Calculated properties

At the WC level, GaN (gallium mononitride) shows a theoretical energy gap of 1.94 eV. As measured, GaN (P63mc) has a band gap of 3.39 eV (wurtzite, 298 K). At the HSE06@PBE level, NaYSe2 [R-3m, no. 166] (-2.4% isotropic strain within the (0001) plane) shows a theoretical energy gap of 2.53 eV. According to DFT (r2SCAN), InGaSbP3 [P3m1, no. 156] (same cell size and shape as InGaAlP3) has a theoretical energy gap of 0.00 eV. At the GFN1-xTB (tight binding) level, tetragonal platinous sulfide (+3% [001] uniaxial strain) (remark: doubtful: it relaxed to a cell whose proportions differ from the given one's by over 8%) shows a theoretical energy gap of 0.00 eV. Measurements on unstrained PtS (P42/mmc) find an optical gap of 1.4 eV (at an unstated temperature, by diffuse reflectance). According to HSE06@PBE, zinc-blende MgSe [F-43m] has a theoretical energy gap of 3.56 eV. When it is measured, the band gap is 4.0 eV (zincblende). At the DFT (LDA) level, wurtzite CdSe [P63mc] (at 2 GPa) shows a theoretical energy gap of 0.53 eV. Measurements on CdSe (P63mc) at ambient pressure find a band gap of 1.74 eV (300 K). At the DFT (PBEsol) level, AlBN2 [R3m, no. 160] shows a theoretical energy gap of 3.00 eV. At the WC level, hcp elemental magnesium [P6_3/mmc, no. 194] shows a theoretical energy gap of 0.00 eV. When it is measured, the band gap is 0 eV (a metal, no gap). According to DFT (LDA), HfZr2C2N [P3m1] has a theoretical energy gap of 0.00 eV. At the optB88-vdW level, Sc2InN3 [P-3m1, no. 164] shows a theoretical energy gap of 1.07 eV. At the HSE06@PBE level, wurtzite beryllium monosulfide shows a theoretical energy gap of 4.58 eV. Experiment gives BeS (F-43m) a band gap of 5.5 eV. At the DFT (PBE) level, C15 YNi2 shows a theoretical energy gap of 0.00 eV. According to DFT (LDA), zinc-blende BeSe [F-43m] has a theoretical energy gap of 3.64 eV. Experiment gives it a band gap of 4.2 eV. At the HSE06@PBE level, BeTe (beryllium telluride) [F-43m, no. 216] shows a theoretical energy gap of 2.58 eV. In the lab, BeTe (F-43m) shows a band gap of 2.8 eV (indirect). According to DFT (r2SCAN), ordered Ge0.75Si0.25 [P3m1, no. 156] has a theoretical energy gap of 0.32 eV. According to PBE0@PBE, MgCN2 (magnesium carbodiimide) [R-3m, no. 166] has a theoretical energy gap of 5.81 eV.